crystal; space group; method; remark; computed E_g [eV]; measured
NaSrSbO4; P21/c; HSE06; -; 4.36; -
SnGe6Si; I-4; r2SCAN+rVV10; -; 0.36; -
Os2Rb2O9; C2/m; HSE06; -; 2.55; -
NaMg6AlGe3O14HF; P-1; HSE06; -; 4.86; -
GaAlSb2; R3m; HSE06+D3; -; 1.21; -
chalcopyrite Ga2AsP; -; HSE06; -; 2.05; Ga2AsP (alloy, F-43m): band gap 2.0 eV (300 K)
Li2Ba3B12Se3; P-4m2; HSE06; -; 0.81; -
GeSiO4; I41md; HSE06; -; 5.35; -
Cs2HfI4Br2; P42/mnm; HSE06; -; 3.32; -
Cu3Se; I-43d; r²SCAN; -; 0.00; -
ZnLaSrSbO6; P-1; HSE06; -; 4.30; -
Sn3Be2Se3S3Cl4; P2/m; G0W0 with spin-orbit coupling; -; 1.87; -
BaIrAs2; Cmcm; GGA-PBEsol; -; 0.00; -
Al3Be2Zn2Li3S10; I-42d; r²SCAN; -; 3.80; -
TbCeSe3; R3c; r²SCAN; 4f levels left out; 1.06; -
BiIn3Rh6S4; P2/m; HSE06; -; 0.00; -